Simulation summary

Calculations on Pb₆Se₅Te [P6̄m2] with r²SCAN yield a volume of 37.1 Å³ per atom.
Calculations on Sc₂AlP₃ [P6̄m2] (at 2.5 GPa) with PBEsol yield a volume of 17.4 Å³ per atom.
With PET-MAD-S 1.6 (machine-learned potential), we obtain for CuGe2N3 [Cmc21] (-0.8% biaxial strain in the (001) plane) a volume of 11.0 Å³ per atom.
Calculations on LiAlH₄ [P4̄3m] (+0.75% biaxial strain in the (110) plane) with MACE-MPA-0 (machine-learned potential) yield a volume of 11.6 Å³ per atom. Measurements on unstrained LiAlH4 (P21/c) find a volume of 11.47 Å³/atom (diffraction).
With LDA, we obtain for rhombohedral CdSnO₃ (-1.5% uniaxial strain along [0001]) a volume of 12.6 Å³ per atom.
Calculations on Ga2TeS [P-6m2] with MACE-MPA-0+D3(BJ) (machine-learned potential) yield a volume of 25.9 Å³ per atom.
With MACE-MPA-0 (machine-learned potential), we obtain for Nb2CSi [Pmmn] (at 3 GPa) a volume of 13.8 Å³ per atom.
Calculations on CdSiO₃ [R32] with r²SCAN yield a volume of 10.2 Å³ per atom. When CdSiO3 (P21/c) is measured, the volume is 12.62 Å³/atom (293 K, diffraction).